With WC, we obtain for CuPTe2 (R3m) (at 4 GPa) (remark: doubtful: it relaxed to a cell whose proportions differ from the given one's by over 8%) an atomic volume of 20.5 A^3/atom.
With MACE-MPA-0 (machine-learned potential), we obtain for trigonal Zn5CdO6 (P3m1) (+0.5% (0001) biaxial strain) an atomic volume of 13.2 A^3/atom.
With PBE, we obtain for orthorhombic Ru3VZr2Si3 (Amm2) (+1.2% (001) biaxial strain) an atomic volume of 15.5 A^3/atom.
Calculations on Pb2NbZrO6 (P4/mmm) with PBE yield an atomic volume of 14.2 A^3/atom.
Calculations on ω-niobium metal with PET-OMat-S (machine-learned potential) yield an atomic volume of 18.7 A^3/atom. When Nb (Im-3m) is measured, the volume is 18.56 Å³/atom (diffraction).
With PBE, we obtain for HfZr3N4 (Cmmm) an atomic volume of 12.0 A^3/atom.
With WC, we obtain for rhombohedral YLa5O9 (R3) an atomic volume of 15.6 A^3/atom.
Calculations on PbCdTe2 (C2/m) (-1.5% biaxial strain in the (001) plane) with PBE yield an atomic volume of 31.2 A^3/atom.
Calculations on hexagonal Pd2Si (dipalladium silicide) (P63/mmc) (pressurized to 10 GPa) with PBEsol yield an atomic volume of 13.2 A^3/atom. As measured, Pd2Si (P-62m) at ambient pressure has a volume of 13.94 Å³/atom (diffraction).
Calculations on cubic BaSrTi2O6 (BST 50/50) (Fm-3m) with LDA yield an atomic volume of 11.9 A^3/atom.
Calculations on W2IrPt (Pmm2) (+1% uniaxial strain along [010]) with r2SCAN yield an atomic volume of 15.2 A^3/atom.
Calculations on orthorhombic Ti3WSi4 (Pmm2) (under uniaxial strain of -3% in the [001] direction) with PET-MAD-S 1.6 (machine-learned potential) yield an atomic volume of 14.6 A^3/atom.
With PBE, we obtain for hexagonal BiGaFe6 (P-6m2) an atomic volume of 13.8 A^3/atom.
With rev-vdW-DF2, we obtain for Ge2TeS (P4/mmm) an atomic volume of 24.4 A^3/atom.
Calculations on rutile titania (+2.4% (100) biaxial strain) with Buckingham (force field) yield an atomic volume of 10.3 A^3/atom. As measured, unstrained TiO2 (P42/mnm) has a volume of 10.38 Å³/atom (diffraction).
With PBE, we obtain for tetragonal NiCoSi4 (P4/mmm) an atomic volume of 13.0 A^3/atom.
Calculations on Hf2SSe3 (P-3m1) (P-3m1 order with 25% unlike pairs) with PET-OMat-S+D3(BJ) (machine-learned potential) yield an atomic volume of 23.6 A^3/atom.
With PBEsol, we obtain for tetragonal Ge3Sn (P-4m2) an atomic volume of 25.7 A^3/atom.
With PET-MAD-S 1.6 (machine-learned potential), we obtain for Mg2ZnO3 (Immm) (+1% biaxial strain in the (010) plane) an atomic volume of 9.5 A^3/atom.
Calculations on tetragonal FeSrCO2 (P4/mmm) (-2.4% (100) biaxial strain) with PBEsol yield an atomic volume of 11.2 A^3/atom.
With PBEsol, we obtain for rhombohedral GaInO3 (R3c) (under uniaxial strain of +1.5% in the [0001] direction) an atomic volume of 11.1 A^3/atom. In experiments on unstrained GaInO3 (P63/mmc), the volume is 11.42 Å³/atom (diffraction).
With PET-MAD-S 1.6 (machine-learned potential), we obtain for AgAl5Se8 (F-43m) an atomic volume of 21.9 A^3/atom.
Calculations on PtVGeSi (Pm) with PBEsol yield an atomic volume of 14.9 A^3/atom.
With PET-MAD-S 1.6 (machine-learned potential), we obtain for orthorhombic AlIn2As2Sb (Imm2) an atomic volume of 28.6 A^3/atom.